Computed values

| Formula | Symmetry | System | Method | Remark | Result | experiment |
|---|---|---|---|---|---|---|
| 3R-MoSSe | - | - | TPSS | - | computed band gap Eg 0.82 eV | MoSSe (Janus 1H monolayer, P3m1): optical gap 1.75 eV (monolayer, 77 K, photoluminescence) |
| ordered W0.25Mo0.75Te2 | No. 25 | point defect Mo(i)⁰, supercell size: 24 atoms | rev-vdW-DF2 | - | largest displacement of a host atom 1.902 Å | - |
| Ga2ScInO6 | R3 | neutral In vacancy, 40-atom cell | PBEsol0 | - | computed largest energy gap near the Fermi level 2.974 eV; computed gap between the highest occupied and lowest unoccupied levels 1.584 eV; net spin magnetization integrated over the cell 3 μB; highest spin moment of any atom 0.608 μB | - |
| Ge3 Si2 Sn1 | No. 156 | - | PBEsol | - | bulk modulus K 69 GPa | - |
| NbB2 | Cmmm | - | PBE | - | lattice parameter along the a axis 3.109 Å; b-axis length 5.382 Å; c 3.324 Å; ρ 6.838 g/cm^3; mean nearest-neighbour (NN) spacing 2.011 Å; average distance from Nb to its 12 nearest neighbors 2.446 Å | NbB2 (hexagonal, P6/mmm): density 6.97 g/cm³ |
| Ni2 Pd1 | No. 164 | - | PBE | - | lattice parameter along the a axis 2.641 Å; c 6.261 Å; ρ 9.824 g/cm^3; mean nearest-neighbour (NN) spacing 2.513 Å; shortest interatomic contact 2.449 Å | - |
| ordered PtNiGe0.75Si1.25 | No. 6 | - | r2SCAN | - | formation energy per atom -0.49 eV atom⁻¹ | - |
| gallium arsenide (GaAs) | - | point defect Hg(Ga), 1-in-16 replacement | MACE-MPA-0 (machine-learned potential) | - | energy of substitution 1.17 eV | - |
| NiSi | - | (001) film, about 11 Å thick, with Al for the outermost Si | PBE | - | mean nearest-neighbour (NN) spacing 2.284 Å; height difference Δz between the highest and lowest atoms 10.05 Å; distance from a substituted site to the nearest host atom in the film 2.331 Å | - |
| rocksalt lead selenide(001) | No. 225 | 15.3 Å thick film | r2SCAN | - | conduction band minimum below the vacuum level 3.61 eV | PbSe (Fm-3m): electron affinity 4.2 eV |
| Nb1 P3 Ta2(010) | No. 38 | 9.9 Å thick film | PBE | - | computed band gap Eg 0.00 eV | - |
| CuAl5 | P-3m1 | neutral Al vacancy (site 2 of 5), 48-atom cell | PBEsol | - | mean radial shift ⟨Δr⟩ of the defect's first neighbours (negative if inward) -0.041 Å; largest displacement of a host atom 0.090 Å | - |
| ferroelectric orthorhombic hafnium oxide(100) | - | 7.8 Å thick film | PBEsol | - | ionisation energy 7.23 eV | - |
| CV2 | Pbcn | (010) surface, 5.7 Å film | LDA | doubtful: it includes the strain energy of another functional's geometry | surface formation energy 3.90 J/m² | - |
| ordered Al0.125In0.875Te0.25Se0.375S0.375 | No. 156 | - | MACE-MPA-0+D3(BJ) (machine-learned potential) | - | G_Hill 13.75 GPa; isotropic Young's modulus in the Voigt–Reuss–Hill (VRH) scheme 35.10 GPa; stiffness matrix element C11 60.96 GPa; stiffness matrix element C12 24.78 GPa; stiffness matrix element C13 10.95 GPa; stiffness matrix element C33 34.91 GPa | - |
| ordered BeAl1.5Ga0.5O4 | No. 6 | - | PBE | - | bulk modulus K 153 GPa | - |